First-principles data

GeN<sub>2</sub>OSi (No. 8), biaxially strained by -2.25% in the ordered crystal's own (100) plane by PBEsol → length of lattice vector a 10.19 Å, b-axis lattice constant 2.916 Å, lattice parameter c 4.672 Å
GeSb4Te4 (P-3m1), Bi substituting for Sb (6-fold site), 1 in 16 by PBE → length of lattice vector a 4.339 Å, lattice parameter c 17.60 Å, ⟨d<sub>NN</sub>⟩ (dopant site, 6-fold coordination) 3.165 Å, relative change in volume per atom 0.536 %
Mo<sub>3</sub>NbSe<sub>8</sub> (No. 25), Cl incorporated on the Se sublattice (site 3 of 4), 1/16 substitution by PBE+D3(BJ) → length of lattice vector a 3.306 Å, b-axis lattice constant 12.47 Å, lattice parameter c 5.728 Å, ⟨d<sub>NN</sub>⟩ (dopant site, 3-fold coordination) 2.468 Å, relative change in volume per atom -1.439 %
Al<sub>4</sub>TaTi (No. 38) by LDA → length of lattice vector a 3.932 Å, b-axis lattice constant 3.866 Å, lattice parameter c 12.06 Å, theoretical density 6.100 g/cc, mean distance to the closest neighbouring atom 2.684 Å, shortest interatomic distance d<sub>min</sub> 2.672 Å
HfS<sub>4</sub>Sn (No. 74), Sb incorporated on the S sublattice (next to 1 Hf and 2 Sn), 1/16 substitution by PBE → length of lattice vector a 7.408 Å, b-axis lattice constant 7.723 Å, lattice parameter c 11.40 Å, ⟨d<sub>NN</sub>⟩ (dopant site, 3-fold coordination) 2.495 Å, relative change in volume per atom 12.86 %
ordered GaP<sub>0.2</sub>As<sub>0.8</sub> (No. 8) by PBEsol → length of lattice vector a 6.878 Å, b-axis lattice constant 3.973 Å, lattice parameter c 16.35 Å
CGeSi<sub>2</sub> (No. 156), Sb incorporated on the Ge sublattice, 1/9 substitution by r²SCAN → length of lattice vector a 3.474 Å, lattice parameter c 5.928 Å, ⟨d<sub>NN</sub>⟩ (dopant site, 4-fold coordination) 2.459 Å, relative change in volume per atom 1.875 %
PbSnTe<sub>2</sub> (No. 166) by PBEsol → length of lattice vector a 4.501 Å, lattice parameter c 22.09 Å, theoretical density 7.472 g/cc, mean distance to the closest neighbouring atom 3.167 Å, shortest interatomic distance d<sub>min</sub> 3.150 Å
AgCo<sub>3</sub> (No. 221) by PBE → length of lattice vector a 3.695 Å, theoretical density 9.371 g/cc, mean distance to the closest neighbouring atom 2.613 Å, shortest interatomic distance d<sub>min</sub> 2.613 Å
ordered In<sub>0.5</sub>Ga<sub>0.375</sub>Al<sub>0.125</sub>N (No. 6) by PBE → length of lattice vector a 8.007 Å, b-axis lattice constant 3.370 Å, lattice parameter c 8.098 Å
ordered W<sub>0.5</sub>Mo<sub>0.5</sub> (No. 25) by PBEsol → length of lattice vector a 4.444 Å, b-axis lattice constant 4.445 Å, lattice parameter c 6.284 Å
AsFeLi (No. 129), Zn incorporated on the Li sublattice, 12.5% Zn substitution by PBE (remark: doubtful) → length of lattice vector a 3.789 Å, lattice parameter c 6.082 Å, ⟨d<sub>NN</sub>⟩ (dopant site, 9-fold coordination) 2.709 Å, relative change in volume per atom -0.192 %
Sc2YGaN4 (Pmmm), C substituting for N (next to 2 Ga, 2 Sc and 2 Y), 1 in 16 by PBEsol → length of lattice vector a 3.186 Å, b-axis lattice constant 4.670 Å, lattice parameter c 6.280 Å, ⟨d<sub>NN</sub>⟩ (dopant site, 6-fold coordination) 2.283 Å, relative change in volume per atom 0.687 %
diamond-cubic Ge (No. 227) by PBE → length of lattice vector a 5.762 Å, theoretical density 5.045 g/cc, mean distance to the closest neighbouring atom 2.495 Å, avg. distance from Ge to its 4 NNs 2.495 Å [experiment: a = 5.658 Å (diamond cubic, literature value), density = 5.32 g/cm³ (fcc, 293 K)]
ordered FeTe<sub>0.5</sub>Se<sub>0.5</sub> (No. 166) by PBEsol (remark: doubtful) → length of lattice vector a 3.644 Å, lattice parameter c 16.44 Å, theoretical density 8.385 g/cc, mean distance to the closest neighbouring atom 2.414 Å, shortest interatomic distance d<sub>min</sub> 2.286 Å
ordered FeSe<sub>0.25</sub>Te<sub>0.75</sub> (No. 38) by PBE+D3(BJ) → length of lattice vector a 3.576 Å, b-axis lattice constant 7.144 Å, lattice parameter c 12.32 Å, theoretical density 7.226 g/cc, mean distance to the closest neighbouring atom 2.471 Å, mean layer spacing 6.163 Å